First-principles data

At the r2SCAN+rVV10 level, trigonal Cd3In2S6 (P3m1) shows a volume of 24.2 Å³/atom.

According to DFT (PBE), Cu2Sb-type MnAlGe (P4/nmm) has a largest atomic magnetic moment of 1.97 Bohr magnetons, a saturation magnetization of 0.51 T, a magnitude of the spin polarisation P at the Fermi energy of 6 % and an energy advantage of parallel spin alignment over the best alternative arrangement of 9 meV per magnetic atom. Experimentally, it has an ordered moment of 1.7 μB (Cu2Sb type, for Mn, M(I) site) and a saturation magnetisation of 0.369 T (tetragonal, single crystal, 298 K, magnetization curves).

According to DFT (r2SCAN), o-LuFeO3 has a volume of 10.9 Å³/atom. Experiment gives LuFeO3 (Pnma) a volume of 10.94 Å³/atom (diffraction).

According to r2SCAN+U, high-temperature V3O5 (C2/c) has a calculated density of 4.72 g/cm^3, an energy above the convex hull of competing phases of 21 meV per atom and a DOS(EF) of 0.12 per eV per atom. When V3O5 (P2/c) is measured, the density is 4.73 g/cm³.

According to hybrid DFT (HSE06), monoclinic ordered Rb0.5K1.5PtC2 (P21/m) has a calculated smallest direct gap of 1.82 eV.

According to DFT (r2SCAN), tetragonal LaMoAsH (P4/nmm) has a volume of 17.9 Å³/atom.

At the DFT (r2SCAN) level, orthorhombic Ag2Cu7O8 (Pmmm) shows a heat of formation of -0.61 eV/atom.

At the DFT (r2SCAN) level, hexagonal NaLiBeF4 (P63) shows an ε_elec from r2SCAN of 1.73.

At the DFT (PBE) level, tetragonal Sn2GeO6 (P42/mnm) shows a calculated density of 6.46 g/cm^3, an energy above the convex hull of competing phases of 28 meV per atom and a cohesive energy of 4.78 eV/atom.

According to DFT (r2SCAN), orthorhombic VO(OH) (Pmn21) has a largest atomic magnetic moment of 1.54 Bohr magnetons, a saturation magnetization of 0.71 T, a magnitude of the spin polarisation P at the Fermi energy of 100 % and an energy advantage of parallel spin alignment over the best alternative arrangement of 19 meV per magnetic atom.

According to DFT (r2SCAN), IrSi3 (P63mc) has a calculated band gap Eg of 0.00 eV. When IrSi3 (P63mc) is measured, the band gap is 0 eV (hexagonal, a metal, no gap).

According to hybrid DFT (HSE06), CaCe(AsO4)2 (I-4m2) has a calculated band gap Eg of 3.27 eV.

At the an optimally tuned hybrid with spin-orbit coupling level, rhombohedral Ba2AsI (R-3m) shows a calculated band gap Eg of 2.22 eV.

According to DFT (r2SCAN), hexagonal TiNi2Be3 (P6/mmm) (spin polarisation off) has a compression modulus of 169 GPa.

According to DFT (r2SCAN), KRh(CN)2 (Cmcm) has a calculated density of 3.23 g/cm^3 and a cohesive energy of 5.42 eV/atom.

According to DFT (r2SCAN), rhombohedral FeCrS3 (R3c) has a maximal altermagnetic spin-splitting energy of 0.24 eV, an average altermagnetic (AM) splitting of opposite-spin bands of 0.041 eV and an energy of the lowest non-altermagnetic order relative to the lowest altermagnetic order of 62.7 meV per magnetic atom.